Calculated properties

L12 TiPd3 in Pm-3m, +1.5% biaxial strain in the (111) plane, other dimensions held by SevenNet-l3i5 (machine-learned potential) → energy relative to the unstrained cell 7.746 meV/atom, mean in-plane stress, positive in tension 5.229 GPa
ordered Hf₀.₅Zr₀.₅SnO₄ in Immm, orthorhombic by LDA (remark: doubtful: it includes the strain energy of another functional's geometry) → energy of mixing from HfSnO4 and ZrSnO4 in the Cmmm structure 0.183 meV/atom
Ba₂CrSbO₆ in Fm-3m, cubic by HISS (remark: doubtful) → hole mass (harmonic mean over directions) 2.808 m_e
KNa₂ZnH₅ in Immm, orthorhombic, -1% (001) biaxial strain by PET-MAD-S 1.6 (machine-learned potential) → volume 13 Å³ per atom
Sc₂Ag₄Cu₂B in I4/mmm, tetragonal by LDA → density of states within about 0.2 eV of the Fermi level 0.756 states/eV per atom
CoSn₂ in Fm-3m, cubic, -0.5% (001) biaxial strain by PBEsol → lowest optical phonon at the zone centre (negative if imaginary) 143.6 cm⁻¹
K₂HfTeO₆ in Fm-3m, cubic, -2.4% uniaxial strain parallel to [001] by PBEsol (remark: without LO-TO splitting) → highest zone-center phonon frequency 866 cm⁻¹
LaNiAl₄Ge₂ in R-3m, rhombohedral, -1% (0001) biaxial strain by r2SCAN (remark: without LO-TO splitting) → highest zone-center phonon frequency 336 cm⁻¹
Ba₂PBr in R-3m, rhombohedral by HSE06 → computed smallest direct gap 1.870 eV
Mg₄BeCdTe₆ in Cm, monoclinic by r2SCAN → mean electronic relative permittivity 5.612, long-wavelength refractive index (mean over directions) 2.369
ordered TiPtGe₀.₅Sn₀.₅ in R3m, rhombohedral by PBEsol → elastic constant C13 108.5 GPa, elastic constant C33 260.5 GPa, elastic constant C44 56.66 GPa, Poisson's ratio (Hill average) 0.326, longitudinal speed of sound in a polycrystal 4.867 km/s, transverse speed of sound in a polycrystal 2.471 km/s
Al₃Zr in P4/mmm, tetragonal by LDA → formation energy -0.2 eV per atom [expt.: Al3Zr (I4/mmm): formation enthalpy -206 kJ/mol (at 298 K, by solution calorimetry)]